Simulation summary

LDA gives CdSnTe2 in P4/nmm (at 4 GPa) a total density of states (TDOS) at E_F of 0.287 states/eV per atom. LDA predicts that rutile (titanium(IV) oxide) (+0.75% biaxial strain in the (100) plane) has an E_strained − E_unstrained of 1.073 meV/atom and an average in-plane normal stress (+ tensile, − compressive) of 2.361 GPa. PET-OMat-S (machine-learned potential) gives NiCoRuSi6 in I4mm (at 4.5 GPa) an atomic volume of 13 Å³/atom. AM05 gives MnFeNi6 in P4/mmm (remark: doubtful: it includes the strain energy of another functional's geometry) an E_form of -0.1 eV/atom. rSCAN predicts that LaNbO4 (lanthanum orthoniobate) in P-4m2 has a hole eff. mass (directional harmonic avg.) of 6.260 m0. PBEsol gives FeBi2CoO6 in C2/m an E_form of -1.1 eV/atom. PBEsol predicts that SnCoNb in F-43m (remark: without LO-TO splitting) has a highest phonon wavenumber at q = 0 (without LO–TO splitting) of 259 cm⁻¹. PBE predicts that NbTaLi2O6 in Amm2 (remark: doubtful) has an electron band mass of 2.68 m0. Experimentally, Pr2O2S (P-3m1) has a density of 6.16 g/cm³ (hexagonal) and a = 3.974, c = 6.825 Å (hexagonal). PBEsol gives Pr2O2S (praseodymium oxysulphide) in P-3m1 a ρ of 6.582 g/cm^3, an average distance from each atom to its closest neighbor of 2.441 Å, an a-axis lattice constant of 3.884 Å, a lattice constant c of 6.680 Å and an average distance from the Pr site to its 4 nearest neighbors of 2.330 Å. LDA gives WHfIn2O7 in Cm a DOS near E_F (about ±0.4 eV) of 0.348 states/eV per atom. PBEsol gives ScCdInO4 in R3m a Θ_D (elastic) of 350.4 K. Experiment gives PbTiO3 (P4mm) at ambient pressure a volume of 12.66 Å³/atom (90 K, diffraction). PBE predicts that cubic lead(II) titanate (at 16 GPa) has an atomic volume of 12 Å³/atom. SevenNet-l3i5 (machine-learned potential) predicts that Ta4N5 in I4/m (-2% biaxial strain in the (110) plane) has an E_strained − E_unstrained of 15.38 meV/atom and an average in-plane normal stress (+ tensile, − compressive) of -11.19 GPa. PET-OMat-S (machine-learned potential) gives VTaO4 in P-421m a c44 of 69.87 GPa, a Poisson's ratio (Voigt–Reuss–Hill average) of 0.317, a polycrystalline longitudinal sound velocity of 6.764 km s⁻¹, a polycrystalline shear wave velocity of 3.498 km s⁻¹ and a Θ_D (elastic) of 516.2 K. In experiments on BaSnO3 (Pm-3m), the volume is 13.87 Å³/atom (diffraction). PBEsol gives cubic barium metastannate an atomic volume of 14 Å³/atom. Experimentally, unstrained ZnO (P63mc) has a band gap of 3.2 eV (bulk). GW (G0W0 from PBEsol) gives ZnO (zinc monoxide) (+1.5% biaxial strain in the (0001) plane) a theoretical minimum direct band gap of 2.051 eV.